* PrCrTeO₆ in P-31c, no. 163: Boltzmann equation in r2SCAN+U (remark: without scattering by spins) κ_L,max/κ_L,min at room temperature from the r²SCAN+U phonon BTE 1.22, lattice thermal conductivity along the least conductive direction at room temperature (BTE, r2SCAN+U) 6.71 W m-1 K-1, mean phonon thermal conductivity κ_ph at room temperature calculated using r2SCAN with a Hubbard U correction 7.71 W m-1 K-1
* Zr₂SiAsPo₂ in P-4m2, no. 115: the bands' velocities (r2SCAN, with PBEsol's spin-orbit correction) bare plasma frequency from the r2SCAN functional, after any correction for spin-orbit effects 3.49 eV
* Fe₅Al₂Si in I4/mmm, no. 139, (1 0 0) facet: r2SCAN workfunction 4.66 eV
* kagome Fe₃Sn₂: r2SCAN theoretical density 8.19 g/cc, energy relative to competing phases 70 meV per atom, energy of cohesion 4.03 eV per atom, total density of states (TDOS) at E_F 0.53 per eV per atom
* wurtzite MgTe in P63mc, (11-20) surface: r2SCAN+rVV10 surface formation energy 0.44 J/m²
* Na5TaO5 in C2/c: r2SCAN cell volume per atom 13.9 Å³/atom
* trigonal barium disilicide: r2SCAN r2SCAN square-wire resistivity ρ (w = 8 nm, T = 300 K, any SOC correction included) 58.2 μΩ cm, Drude relaxation time at room temperature 12.7 fs, r2SCAN Ziman electron-phonon resistivity at 77 K, SOC-corrected where applicable 4.02 μΩ cm, r2SCAN plasma frequency 3.45 eV, phonon-limited TCR at room temperature (r2SCAN, including any SOC correction) 0.386 % per K, maximum-to-minimum directional resistivity ratio from r2SCAN with any spin-orbit coupling correction 1.74
* SrAg₈Al₄ in I4/mmm, no. 139: r2SCAN bulk modulus B 88 GPa
* FeB2O4 in P-1: Boltzmann equation in r2SCAN+U (remark: without scattering by spins) maximum-to-minimum directional phonon thermal conductivity ratio at room temperature from r²SCAN+U 2.26, lattice thermal conductivity along the least conductive direction at room temperature (r2SCAN+U) 8.27 W m-1 K-1, directionally averaged κ_L at room temperature (BTE, r2SCAN+U) 13.12 W m-1 K-1
* Nb4NiGe in I422, (112) surface, no spin: r2SCAN surface formation energy 2.40 J/m²
* defect chalcopyrite cadmium gallium telluride in I-4, no. 82: DD-r2SCANH with spin-orbit coupling calculated energy band gap 1.88 eV
* LiMg₃Ga₃ in Cmcm, no. 63, (0 1 0) facet: r2SCAN workfunction 3.57 eV
* Sc₂ZrCo in Pnma, no. 62: r2SCAN highest Γ-point phonon frequency without LO–TO splitting 260 cm⁻¹, min. optical phonon freq. -14 cm⁻¹
* ZnWO4 in P2/c: r2SCAN κ_L along the highest-κ direction at room temperature (r2SCAN, BTE) 6.42 W m-1 K-1
* Mg2HgTe3 in P3m1: r2SCAN theoretical density 5.10 g/cc, energy relative to competing phases 8 meV per atom, energy of cohesion 2.55 eV per atom
* Rb₂Al₂Sb₂O₇ in P-3m1, no. 164: r2SCAN+rVV10 bulk modulus B 54 GPa
* alpha-germanium selenide: HSE06, on the structure from r2SCAN+rVV10 high-frequency dielectric constant (HSE06) 12.25
* AlSiTe₃ in P-31m, no. 162: r2SCAN with independent particles and HSE06's gap, where absorption reaches 1 per μm (remark: by direct transitions alone, 0.47 eV above the indirect gap) photon energy at which the absorption coefficient reaches 1 μm⁻¹ 1.97 eV
* SrCaZn in Pnma, no. 62: r2SCAN (remark: the magnetic order is undecided) net magnetic moment μ 0.06 μB per atom
* Li2TiN2 in P-3m1: r2SCAN calculated energy band gap 1.18 eV
* 2H-tungsten diselenide, temperature: 300: r2SCAN+rVV10 κ_L along the highest-κ direction at room temperature (r2SCAN, BTE) 57.61 W m-1 K-1, Tr(κ_L)/3 of the isotopically pure material at room temperature (BTE, r2SCAN functional) 42.33 W m-1 K-1, Γ_4ph/Γ_total of heat-carrying phonons at room temperature (r2SCAN, BTE) 2.2 %, mean free path above which phonons carry half of the heat at room temperature (Boltzmann transport, r²SCAN) 150.8 nm, r2SCAN-BTE κ_l ∥ a at room temperature 57.61 W m-1 K-1, lattice thermal conductivity along the b axis at room temperature (BTE, r2SCAN) 57.61 W m-1 K-1 [experimental value: thermal conductivity 40 W/(m K) (in the basal plane, 295 K, time-domain thermoreflectance)]
* Y₆CoBi₂ in P-62m, no. 189: r2SCAN, for the best-conducting or the mean polarisation (remark: above a zero of ε1 at 0.43 eV that is too damped to count) ħω_p of the lowest plasmon (most conductive polarisation or polarisation average) 13.39 eV
* LaCo₅Ge₃ in Cmcm, no. 63: r2SCAN (remark: the magnetic order is undecided) net magnetic moment μ 0.00 μB per atom
* ordered Mg₀.₂Zn₀.₈Te in I-4, no. 82: r2SCAN cell volume per atom 29.6 Å³/atom